Simulation summary

## Cs3H2F (P-3m1)
PBE0 results
lowest photon energy hν with α ≥ 10 μm⁻¹: 4.784 eV
reflectivity at 589 nm: 5.603 %
589 nm refractive index: 1.620
extinction coefficient at 589 nm: 0.000
193 nm refractive index: 1.850
extinction coefficient at 193 nm: 0.317

## Hg3ZnS4 (Amm2)
SOGGA11 results
ΘD (elastic): 202.3 K

## ω-titanium
MEAM (force field) results
average volume per atom: 17 A^3/atom
observed: Ti (P63/mmc): volume = 17.64 Å³/atom (diffraction)

## Ru6Al4SiGe (C2/m)
SevenNet-0 (machine-learned potential) results
average volume per atom: 13 A^3/atom

## Mn3SnGe2 (P6/mmm)
DFT (LDA) results
bulk modulus B0: 153 GPa

## magnesium orthogermanate (C2/m)
TPSS results
lowest photon energy hν with α ≥ 10 μm⁻¹: 4.469 eV
reflectivity at 589 nm: 10.66 %
589 nm refractive index: 1.970
extinction coefficient at 589 nm: 0.000
193 nm refractive index: 2.041
extinction coefficient at 193 nm: 0.400
observed: Mg2GeO4 (Fd-3m): refractive index = 1.769 (powder, at 589 nm, grain immersion in white light)

## Pb2Sn2HgTe5 (P1)
DFT-HSE06 results
remark: doubtful: it includes the strain energy of another functional's geometry
formation enthalpy: -0.3 eV atom⁻¹

## ruthenium tetraoxide (C2/c)
r²SCAN+D3(BJ) results
average volume per atom: 15 A^3/atom

## In6NP4As (P3m1)
MACE-MPA-0 (machine-learned potential) results
C44: 24.04 GPa
Poisson's ratio νH in the Hill approximation: 0.322
empirical Vickers hardness estimate: 3.968 GPa
longitudinal sound velocity vl (polycrystalline): 4.486 km s⁻¹
isotropic aggregate VS: 2.301 km s⁻¹
ΘD (elastic): 261.9 K

## Pb3CdS4 (Imma)
vdW-DF-C09 results
remark: doubtful: it includes the strain energy of another functional's geometry
energy relative to the P4/mmm ordering: -12.61 meV atom⁻¹

## Ge5Si3C6 (Cm), +2% biaxial strain in the (001) plane
DFT-r2SCAN results
average volume per atom: 13 A^3/atom

## PtCu3 (Pm-3m), -3% uniaxial strain along [110]
DFT-r2SCAN results
average DOS within approximately ±0.2 eV of the Fermi level: 0.422 states/eV per atom
strain-induced change in total energy: 6.884 meV atom⁻¹
applied uniaxial stress (σ > 0 for tension): -6.289 GPa